calcite-type strontium carbonate (R-3c, #167) by HSE06@PBE => theoretical maximum gap around the Fermi energy 6.577 eV, theoretical occupied-unoccupied gap 6.577 eV
Bi3SbSTe5 (P1, #1) by HSE => theoretical maximum gap around the Fermi energy 0.678 eV, theoretical occupied-unoccupied gap 0.678 eV
gallium arsenide (GaAs) (P3m1, #156), Ge dopant on a Ga site, substituted fraction x = 1/18 by r²SCAN => theoretical maximum gap around the Fermi energy 0.606 eV, theoretical occupied-unoccupied gap 0.000 eV [lab value: undoped GaAs (F-43m): band gap = 1.35 eV (direct)]
KYOS (Pmm2, #25), neutral vacancy on the O sublattice, 32-atom simulation cell by GGA-PBEsol => theoretical maximum gap around the Fermi energy 0.855 eV, theoretical occupied-unoccupied gap 0.855 eV
ordered MoSe1.75Te0.25 (P3m1, #156), neutral vacancy on the Se sublattice (site 3 of 7), 48-atom simulation cell by HSE => theoretical maximum gap around the Fermi energy 0.327 eV, theoretical occupied-unoccupied gap 0.327 eV
ordered Ga0.5Al1.5O3 (R3, #146), Zn dopant on an Al site (site 1 of 3), substituted fraction x = 1/12 by GGA-PBEsol => theoretical maximum gap around the Fermi energy 4.272 eV, theoretical occupied-unoccupied gap 0.000 eV [lab value: Ga0.5Al1.5O3 (alloy, R-3c): band gap = 7.88 eV (film, XPS energy-loss onset)]
Mg2SiO4 (Fd-3m) by HSE06@PBE => theoretical maximum gap around the Fermi energy 6.956 eV, theoretical occupied-unoccupied gap 6.956 eV [lab value: Mg2SiO4 (forsterite, Pnma): band gap = 8.7 eV (300 K, normal-incidence specular reflectance)]
ordered MoS1.5Se0.5 (P3m1, #156), neutral F interstitial, 24-atom simulation cell by rVV10 => theoretical maximum gap around the Fermi energy 0.513 eV, theoretical occupied-unoccupied gap 0.000 eV [lab value: MoS1.5Se0.5 (alloy, P63/mmc): optical gap = 1.79 eV (1 layer, photoluminescence)]
ordered Ga0.75Al0.25As (I-42m, #121), neutral vacancy on the Al sublattice, 40-atom simulation cell by vdW-DF-cx => theoretical maximum gap around the Fermi energy 0.721 eV, theoretical occupied-unoccupied gap 0.000 eV [lab value: Ga0.75Al0.25As (alloy, F-43m): band gap = 1.81 eV (film, 300 K, direct, reflectivity)]
zinc germanium nitride (ZnGeN2) (R3m, #160), neutral antisite Ge on the Zn sublattice, 28-atom simulation cell by HSE => theoretical maximum gap around the Fermi energy 0.399 eV, theoretical occupied-unoccupied gap 0.168 eV, net spin magnetisation per cell 0.000 μB, largest single-site spin moment (m_max) 0.000 μB [lab value: undoped ZnGeN2 (orthorhombic, Pna21): band gap = 3.3 eV]
MgZn2S3 (R3m, #160), In dopant on a Zn site (site 3 of 4), substituted fraction x = 1/16 by HSE03 => theoretical maximum gap around the Fermi energy 2.469 eV, theoretical occupied-unoccupied gap 0.000 eV
BaSrTiSnO6 (Pmm2, #25) by r²SCAN => theoretical maximum gap around the Fermi energy 3.543 eV, theoretical occupied-unoccupied gap 3.543 eV
ordered In0.25Al0.75N (P3m1, #156), neutral vacancy on the N sublattice (site 2 of 4), 32-atom simulation cell by HSE (remark: doubtful) => theoretical maximum gap around the Fermi energy 1.773 eV, net spin magnetisation per cell 0.500 μB, largest single-site spin moment (m_max) 0.036 μB
Se5S (C2, #5), P dopant on a Se site (site 1 of 3), substituted fraction x = 1/30 by PBE+D3(BJ) => theoretical maximum gap around the Fermi energy 0.532 eV, theoretical occupied-unoccupied gap 0.000 eV
BiSbSeTe2, 2D form by HSE => theoretical maximum gap around the Fermi energy 1.047 eV, theoretical occupied-unoccupied gap 1.047 eV
tungsten disulfide (WS2), 2D form by HSE06@PBE => theoretical maximum gap around the Fermi energy 2.584 eV, theoretical occupied-unoccupied gap 2.584 eV
rubidium bromide (RbBr) (P4/mmm, #123), Se dopant on a Br site, 6.25% Se doping, +1% biaxial strain in the (001) plane by DFT-LDA => theoretical maximum gap around the Fermi energy 3.116 eV, theoretical occupied-unoccupied gap 0.110 eV [lab value: undoped RbBr (Fm-3m): band gap = 7.5 eV (at an uncertain temperature)]
Mg2SnGeO6 (R3, #146), neutral native Sn interstitial, 40-atom simulation cell by GGA-PBE => theoretical maximum gap around the Fermi energy 1.791 eV, theoretical occupied-unoccupied gap 1.791 eV
boron thiophosphate (BPS4) (I222, #23), neutral vacancy on the P sublattice, 36-atom simulation cell, +2.4% equibiaxial strain parallel to (001) by r2SCAN0 (remark: doubtful) => theoretical maximum gap around the Fermi energy 1.626 eV [lab value: undoped BPS4 (alloy, Ibam): band gap = 3.3 eV (UV-vis-NIR spectroscopy)]
hieratite (potassium hexafluorosilicate) by HSE06@PBE => theoretical maximum gap around the Fermi energy 9.935 eV, theoretical occupied-unoccupied gap 9.935 eV [lab value: optical gap = 9.6 eV (powder, 7.3 K, exciton peak in synchrotron VUV luminescence excitation spectrum)]
ordered Si0.5Ge0.5 (C2/m, #12) by GFN1-xTB (tight binding) => theoretical maximum gap around the Fermi energy 0.349 eV, theoretical occupied-unoccupied gap 0.349 eV [lab value: Si0.5Ge0.5 (alloy, amorphous): optical gap = 1.45 eV (film, hydrogenated a-Si,Ge:H, about 50 at.% Ge, glow discharge, Tauc plot)]
Sn4Ge2HfSiO16 (Fmmm), neutral Sn vacancy (site 2 of 2), 24-atom cell by GGA-PBEsol => theoretical maximum gap around the Fermi energy 1.113 eV, theoretical occupied-unoccupied gap 0.000 eV
HfVO4 (Pmn21), neutral Hf-on-V antisite, 24-atom cell by HSE (remark: doubtful) => theoretical maximum gap around the Fermi energy 2.711 eV
rhombohedral lanthanum oxyfluoride, neutral Cu interstitial, 24-atom simulation cell by r2SCAN+rVV10 => theoretical maximum gap around the Fermi energy 2.080 eV, theoretical occupied-unoccupied gap 0.541 eV
silver iodide (AgI) (I-4m2, #119), S dopant on an I site, +3% biaxial strain in the (001) plane, 1/16 doping by HSE => theoretical maximum gap around the Fermi energy 1.858 eV, theoretical occupied-unoccupied gap 0.265 eV, largest single-site spin moment (m_max) 0.238 μB [lab value: undoped AgI (phase not stated): band gap = 2.82 eV]
2H-molybdenum disulfide by vdW-DF-cx => theoretical maximum gap around the Fermi energy 0.874 eV, theoretical occupied-unoccupied gap 0.874 eV
Li2CdGeO4 (C2221, #20), neutral vacancy on the O sublattice (next to 1 Ge), 32-atom simulation cell by HSE06@PBE => theoretical maximum gap around the Fermi energy 3.417 eV, theoretical occupied-unoccupied gap 3.417 eV
cubic sodium molybdate, Nb dopant on a Mo site, substituted fraction x = 1/4 by HSE03 => theoretical maximum gap around the Fermi energy 4.660 eV, theoretical occupied-unoccupied gap 0.281 eV, net spin magnetisation per cell 1 μB, largest single-site spin moment (m_max) 0.237 μB [lab value: undoped Na2MoO4 (Fd-3m): optical gap = 4.57 eV (absorption edge from [F(R)hv]^2 plot, UV-Vis diffuse reflectance)]
Cs4PdPtC4 (P-3m1) by HSE => theoretical maximum gap around the Fermi energy 2.305 eV, theoretical occupied-unoccupied gap 2.305 eV
Ge3Si7 (Cm) by GFN1-xTB (tight binding) => theoretical maximum gap around the Fermi energy 0.334 eV, theoretical occupied-unoccupied gap 0.334 eV [lab value: Si0.70Ge0.30 (alloy, amorphous): optical gap = 1.5 eV (film, hydrogenated amorphous alloy)]
MoSSe (R3m, #160), with -3% equibiaxial strain parallel to (0001) in the ordered crystal's frame by GFN1-xTB (tight binding) => theoretical maximum gap around the Fermi energy 1.030 eV, theoretical occupied-unoccupied gap 1.030 eV [lab value: MoSSe (P3m1): optical gap = 1.78 eV (film, 1 layer, 0 K, photoluminescence of the neutral exciton)]
ordered Ga0.2Al0.8Sb (Imm2, #44) by r²SCAN => theoretical maximum gap around the Fermi energy 1.254 eV, theoretical occupied-unoccupied gap 1.254 eV [lab value: Ga0.2Al0.8Sb (alloy, F-43m): band gap = 1.49 eV (300 K, cast ingot, p-type 8.6e17 to 2.8e18 cm-3, optical)]